Simulation summary

Calculations on Pt3Cu2Al (Cmmm) with HISS yield a mean atomic volume of 14 Å3/atom.
Calculations on Tl2Ga2S3Se (R3m, no. 160) with r2SCAN+D3(BJ) yield a mean atomic volume of 25 Å3/atom.
With PBEsol, we obtain for AgCd2GaSe4 (Cm, no. 8) a mean atomic volume of 26 Å3/atom.
Calculations on ScSbY2O6 (R3) with PBEsol yield a mean atomic volume of 14 Å3/atom.
Calculations on rock-salt CaO (Fm-3m) (-3.6% biaxial strain in the (110) plane) with r2SCAN yield a mean atomic volume of 13 Å3/atom. In experiments on unstrained CaO (Fm-3m), the volume is 13.92 Å³/atom (300 K, diffraction).
Calculations on CTe2 (Pbcn) with rev-vdW-DF2 yield a mean atomic volume of 33 Å3/atom.
With MACE-MPA-0 (machine-learned potential), we obtain for TiIn2AlO6 (R3, no. 146) (-1% (0001) biaxial strain) a mean atomic volume of 11 Å3/atom.
With PBEsol, we obtain for ZnSiP2 (Pna2_1, no. 33) (uniaxial strain ∥ [100]: +0.75%) a mean atomic volume of 19 Å3/atom.
With PET-OMAD-S (machine-learned potential), we obtain for Ir2PbB2 (I4/mmm, no. 139) a mean atomic volume of 14 Å3/atom.
Calculations on TiW2Al5 (P4/mmm, no. 123) (uniaxial strain ∥ [110]: +0.5%) with r2SCAN yield a mean atomic volume of 15 Å3/atom.
Calculations on Ga2BPAs2 (Imm2, no. 44) with PET-OMat-S (machine-learned potential) yield a mean atomic volume of 19 Å3/atom.
Calculations on TaNb2N3 (Immm, no. 71) (at 3 GPa) with r2SCAN yield a mean atomic volume of 11 Å3/atom.
Calculations on InGa3PSb3 (P3m1) with SevenNet-0 (machine-learned potential) yield a mean atomic volume of 29 Å3/atom.
Calculations on Sr2NiF6 (P-3m1, no. 164) with PET-OMat-S (machine-learned potential) yield a mean atomic volume of 13 Å3/atom.
With PET-OMat-S (machine-learned potential), we obtain for SiGe2P4 (P21/m) a mean atomic volume of 23 Å3/atom.
Calculations on CuIn2SbSe2 (I-4m2, no. 119) with MACE-MPA-0 (machine-learned potential) yield a mean atomic volume of 29 Å3/atom.
Calculations on Mg3Al2P4 (C2/c, no. 15) with PBEsol yield a mean atomic volume of 20 Å3/atom.
Calculations on Mn2Ir (C2/m) with MACE-MPA-0 (machine-learned potential) yield a mean atomic volume of 12 Å3/atom.
Calculations on Pb4H6Cl10Si4 (P-1) (at 3 GPa) with r2SCAN+rVV10 yield a mean atomic volume of 20 Å3/atom.
Calculations on Mg2CdZnS4 (Cm, no. 8) (Cm ordering) with PET-OMat-S (machine-learned potential) yield a mean atomic volume of 23 Å3/atom.
With r2SCAN, we obtain for Ir4B (R-3m, no. 166) a mean atomic volume of 13 Å3/atom.
Calculations on CuAl2-type In2Cu (I4/mcm) with r2SCAN yield a mean atomic volume of 20 Å3/atom.
With HSE03, we obtain for LaCoAl6 (P4/mmm) a mean atomic volume of 18 Å3/atom.
With PBEsol, we obtain for ScFeC2 (Amm2, no. 38) a mean atomic volume of 10 Å3/atom.
With PBEsol, we obtain for AgW3 (Fm-3m, no. 225) a mean atomic volume of 16 Å3/atom.
With PBEsol, we obtain for Ag9InSn2 (P-6m2) a mean atomic volume of 19 Å3/atom.
With r2SCAN, we obtain for Ga2InPAs2 (P3m1, no. 156) a mean atomic volume of 24 Å3/atom.
With SevenNet-0 (machine-learned potential), we obtain for Sr3Pb2O7 (Cmcm, no. 63) a mean atomic volume of 16 Å3/atom.
With HSE06, we obtain for monoclinic Cu2SiS3 a mean atomic volume of 18 Å3/atom.
Calculations on CaCuO2 (Cmmm, no. 65) (at 16 GPa) with MACE-MPA-0 (machine-learned potential) yield a mean atomic volume of 11 Å3/atom.
With r2SCAN+D3(BJ), we obtain for V2Pt3S5Se5 (P3m1, no. 156) a mean atomic volume of 20 Å3/atom.
Calculations on C13H10N4S5 (C2, no. 5) (at 1 GPa) with rVV10 yield a mean atomic volume of 12 Å3/atom.